Calculated properties

Q: What does HSE06 give for ZrN in P-62m?
A: The D(E) averaged from about 0.2 eV below to about 0.2 eV above EF is 0.438 states/eV per atom.

Q: What does MS-PBEl give for PrPtPdIn in P6_3mc, No. 186?
A: The D(E) averaged from about 0.2 eV below to about 0.2 eV above EF is 0.636 states/eV per atom, the near-EF spin polarization is 26.93 % and the largest local spin magnetic moment μ_spin is 1.955 Bohr magnetons.

Task: estimate the PBEsol result for Mn2CuCd in F-43m.
Answer: D(E) averaged from about 0.2 eV below to about 0.2 eV above EF 0.848 states/eV per atom, mean Fermi velocity ⟨vF⟩ 2.949 10⁵ m/s, near-EF spin polarization 2.20 % and largest local spin magnetic moment μ_spin 3.382 Bohr magnetons

Q: What does PBEsol give for Zr3S4SeTe in P3m1, No. 156?
A: The D(E) averaged from about 0.2 eV below to about 0.2 eV above EF is 0.205 states/eV per atom.

In the lab, FeB (Pnma) shows an ordered moment of 1.1 μB (for Fe, 4 K, magnetisation).
Q: What does r2SCAN+SOC give for β-FeB?
A: The D(E) averaged from about 0.2 eV below to about 0.2 eV above EF is 0.541 states/eV per atom, the largest local spin magnetic moment μ_spin is 2.166 Bohr magnetons and the largest magnitude of the atomic orbital moment μL is 0.031 Bohr magnetons.

Task: estimate the LDA result for Hf2ZrS4Te2 in P-3m1.
Answer: D(E) averaged from about 0.2 eV below to about 0.2 eV above EF 0.257 states/eV per atom

Q: What does HSE06 give for Fe5Co2Pt in R3m, No. 160 (+4.5% (0001) biaxial strain, out-of-plane dimension fixed)?
A: The D(E) averaged from about 0.2 eV below to about 0.2 eV above EF is 0.292 states/eV per atom, the near-EF spin polarization is -14.00 %, the largest local spin magnetic moment μ_spin is 3.422 Bohr magnetons, the ΔE vs. the undeformed cell is 58.47 meV/atom and the mean in-plane stress σ∥ (positive = tensile) is 14.82 GPa.

Task: estimate the HSE06 result for PtTi4Al5 in P4/m, No. 83 (uniaxial ε_[001] = +2.4%, ε⊥ = 0).
Answer: D(E) averaged from about 0.2 eV below to about 0.2 eV above EF 0.358 states/eV per atom

Task: estimate the PBEsol result for IrPt5 in C2/m, No. 12 (at p = 4 GPa).
Answer: D(E) averaged from about 0.2 eV below to about 0.2 eV above EF 1.528 states/eV per atom

Q: What does LDA (VWN) give for MoCo3Si4 in R3, No. 146 (+1% (0001) biaxial strain)?
A: The D(E) averaged from about 0.2 eV below to about 0.2 eV above EF is 0.753 states/eV per atom.

Task: estimate the PBEsol+SOC result for HfFe2 in Fd-3m, No. 227.
Answer: D(E) averaged from about 0.2 eV below to about 0.2 eV above EF 0.852 states/eV per atom, largest local spin magnetic moment μ_spin 1.702 Bohr magnetons and largest magnitude of the atomic orbital moment μL 0.051 Bohr magnetons

Q: What does vdW-DF-cx give for VSnS2Se2 in P-3m1?
A: The D(E) averaged from about 0.2 eV below to about 0.2 eV above EF is 0.286 states/eV per atom, the near-EF spin polarization is 82.36 % and the largest local spin magnetic moment μ_spin is 1.217 Bohr magnetons.

Q: What does r2SCAN-L give for Ti2MoGe2Si4 in C222 (+1.5% biaxial strain in the (100) plane, other dimensions held)?
A: The D(E) averaged from about 0.2 eV below to about 0.2 eV above EF is 0.326 states/eV per atom.

Q: What does r2SCAN+SOC give for ZnSiSe in P3m1, No. 156 (using the ZnGeSe cell parameters)?
A: The D(E) averaged from about 0.2 eV below to about 0.2 eV above EF is 0.313 states/eV per atom and the mean Fermi velocity ⟨vF⟩ is 8.029 10⁵ m/s.

Q: What does HISS give for Hf5Cd4Al in P4/mmm, No. 123 (+1.5% (001) biaxial strain, out-of-plane dimension fixed)?
A: The D(E) averaged from about 0.2 eV below to about 0.2 eV above EF is 0.707 states/eV per atom, the ΔE vs. the undeformed cell is 6.062 meV/atom and the mean in-plane stress σ∥ (positive = tensile) is 3.037 GPa.

Task: estimate the HSE06 result for NiTlTe in C2/m.
Answer: D(E) averaged from about 0.2 eV below to about 0.2 eV above EF 0.229 states/eV per atom